Simulation summary

According to HSE06+D3(BJ), TiNBr (R-3m) (-0.75% biaxial strain in the (0001) plane) has a computed energy band gap of 1.39 eV.
At the AM05 level, In₄Sn₄SbP₃ (P4̄3m) shows a formation enthalpy of 0.31 eV/atom.
At the DFT-r2SCAN level, FeMnPtPd₂Ni₃ (Pm) (at 1.5 GPa) shows a computed energy band gap of 0.00 eV.
At the MVS level, NiPd₅Cd₂ (I4/mmm) shows a total magnetic moment per atom of 0.15 Bohr magnetons per atom.
At the r²SCAN+rVV10 level, alpha-GeSe ([010] axis strained uniaxially by -0.75%) shows a lattice parameter along the a axis of 11.01 angstrom, a b-axis lattice constant of 3.775 angstrom, a c of 4.569 angstrom, a volumetric mass density of 5.303 g cm⁻³, an average nearest-neighbour interatomic distance of 2.556 angstrom and a shortest Se–neighbor distance in the first coordination shell of 2.556 angstrom. As measured, GeSe (orthorhombic alpha-GeSe, Pnma) has a = 10.833, b = 3.836, c = 4.395 Å (single crystal, 250.7 K, Pnma setting, single-crystal XRD, on the paper's own axes). As measured, unstrained GeSe (orthorhombic, Pnma) has a density of 5.52 g/cm³.
According to DFT-PBEsol, Cu₂GeSTe₂ (Imm2) (applied [100]–[010] shear of +2.25%) has a N(E) within ~0.2 eV of EF of 0.263 states/eV per atom, a ΔE vs. the undeformed cell of 0.670 meV/atom and a shear stress of 0.409 GPa.
According to DFT-r2SCAN, NaLa₂TaO₆ (P2₁/c) (-1.5% (001) biaxial strain, out-of-plane dimension fixed) has a ΔE vs. the undeformed cell of 6.030 meV/atom and an average in-plane stress (tensile positive) of -4.484 GPa.
At the v2-sregTM level, Zr8NiPdGa2 (P422) shows a N(E) within ~0.4 eV of EF of 1.194 states/eV per atom.
According to DFT-r2SCAN, Sc2Cr2CSi2 (C2/m) (+1% uniaxial strain along [001]) has a volume per atom of 14.3 Å^3/atom.
According to vdW-DF2, MgPd₄Cu₄ (I4/mmm) has a N(E) within ~0.2 eV of EF of 0.335 states/eV per atom.
At the rSCAN level, Sc₄Ir₃Pd (Cmmm) shows a N(E) within ~0.2 eV of EF of 0.334 states/eV per atom.
At the DFT-r2SCAN level, Ga3AlSbAs3 (P3m1) shows a volume per atom of 24.3 Å^3/atom.